{"compound": "Na2CuMgF6", "space_group": "P2_1/c, No. 14", "method": "r2SCAN+U", "volume [Å³/atom]": 11.3}
{"compound": "Ag2CuF5", "space_group": "Pbam", "method": "r2SCAN+U", "volume [Å³/atom]": 12.1}
{"compound": "Au5In2Sb2", "space_group": "P-3m1, No. 164", "method": "DFT-r2SCAN", "volume [Å³/atom]": 22.6}
{"compound": "RbBaPuO4", "space_group": "I4mm, No. 107", "method": "r2SCAN+U", "volume [Å³/atom]": 18.4}
{"compound": "LaRu2RhGa4", "space_group": "R-3m, No. 166", "method": "DFT-r2SCAN", "volume [Å³/atom]": 17.3}
{"compound": "KNa2Hg4", "space_group": "I4/mmm, No. 139", "method": "DFT-r2SCAN", "volume [Å³/atom]": 28.0}
{"compound": "MgVRh2", "space_group": "P4/mmm, No. 123", "method": "DFT-r2SCAN", "volume [Å³/atom]": 14.2}
{"compound": "LaScS2", "space_group": "R-3m, No. 166", "method": "DFT-r2SCAN", "volume [Å³/atom]": 21.3}
{"compound": "Sc6Pt5Ge", "space_group": "P2/m", "method": "DFT-r2SCAN", "volume [Å³/atom]": 17.9}
{"compound": "sodium calcium pyrophosphate", "space_group": "P-1, No. 2", "method": "DFT-r2SCAN", "volume [Å³/atom]": 13.1, "measured": "volume = 12.85 Å³/atom (293 K, diffraction)"}
{"compound": "Y4CSb2", "space_group": "I4/mmm, No. 139", "method": "r2SCAN+rVV10", "volume [Å³/atom]": 25.4}
{"compound": "W3Mo", "space_group": "P2/m, No. 10", "method": "DFT-r2SCAN", "volume [Å³/atom]": 15.8}
{"compound": "RbSnAs", "space_group": "P6_3mc, No. 186", "method": "r2SCAN+rVV10", "volume [Å³/atom]": 33.0}
{"compound": "C6H16FeN2O6P2", "space_group": "P-1, No. 2", "method": "r2SCAN+rVV10", "volume [Å³/atom]": 9.2, "measured": "volume = 9.87 Å³/atom (183 K, diffraction)"}
{"compound": "γ-lithium beryllium silicate", "method": "DFT-r2SCAN", "volume [Å³/atom]": 9.0, "measured": "Li2BeSiO4 (Pc): volume = 8.88 Å³/atom (diffraction)"}
{"compound": "Sc5SbTe4", "space_group": "I4/m, No. 87", "method": "r2SCAN+rVV10", "volume [Å³/atom]": 25.2}
{"compound": "K3NaRe2O9", "space_group": "P6_3/mmc, No. 194", "method": "DFT-r2SCAN", "volume [Å³/atom]": 14.9}
{"compound": "Mg5NiAg", "space_group": "P4/mmm", "method": "DFT-r2SCAN", "volume [Å³/atom]": 19.3}
{"compound": "CaMgInGa", "space_group": "F-43m", "method": "DFT-r2SCAN", "volume [Å³/atom]": 23.2}
{"compound": "Au8Al", "space_group": "I4/mmm, No. 139", "method": "DFT-r2SCAN", "volume [Å³/atom]": 17.2}
{"compound": "Nb2W3Mo", "space_group": "Imma", "method": "DFT-r2SCAN", "volume [Å³/atom]": 16.5}
{"compound": "Rb3LiCu2F9", "space_group": "P-3m1, No. 164", "method": "DFT-r2SCAN", "volume [Å³/atom]": 13.4}
{"compound": "Rb3Li2PuF9", "space_group": "P-3m1, No. 164", "method": "r2SCAN+U", "volume [Å³/atom]": 16.0}
{"compound": "Ba5Ga2Bi5", "space_group": "C2/m, No. 12", "method": "r2SCAN+rVV10", "volume [Å³/atom]": 37.0}